Simulation summary

Crystal & Symmetry & System & Theory & Result & expt. \\
\hline
HfTiO4 & P-4m2 & - & BLYP & volume 11.2 Å³ per atom & - \\
tetragonal PTO & - & -1.2% [100] uniaxial strain & PBEsol & energy relative to the unstrained cell 0.598 meV/atom; uniaxial stress, positive in tension -1.319 GPa & - \\
cubic aluminum antimonide & - & - & SevenNet-l3i5+D3(BJ) (machine-learned potential) & volume 29.2 Å³ per atom & volume = 28.86 Å³/atom (diffraction) \\
ordered Ga$_{0.625}$Al$_{0.375}$N & Cm & -2% [001] uniaxial strain & PET-OMat-S (machine-learned potential) & volume 11.2 Å³ per atom & - \\
SnGeSi$_2$O$_8$ & P1 & - & PW91 & electron effective mass 0.64 electron masses & - \\
calcite-type scandium borate & - & - & LDA & calculated band gap 4.17 eV & - \\
MoTe$_2$ (molybdenum ditelluride) & - & 2D sheet, uniaxial strain ε$_{xx}$ = +6%, x ∥ shortest lattice vector & LDA & energy relative to the unstrained cell 19.39 meV/atom; uniaxial stress, positive in tension 3.371 N/m & - \\
Pt2Ni2GeSi3 & P4mm & -1% biaxial strain in the (001) plane & PBE & density of states within about 0.2 eV of the Fermi level 0.285 states/eV per atom; energy relative to the unstrained cell 2.226 meV/atom; mean in-plane stress, positive in tension -2.428 GPa & - \\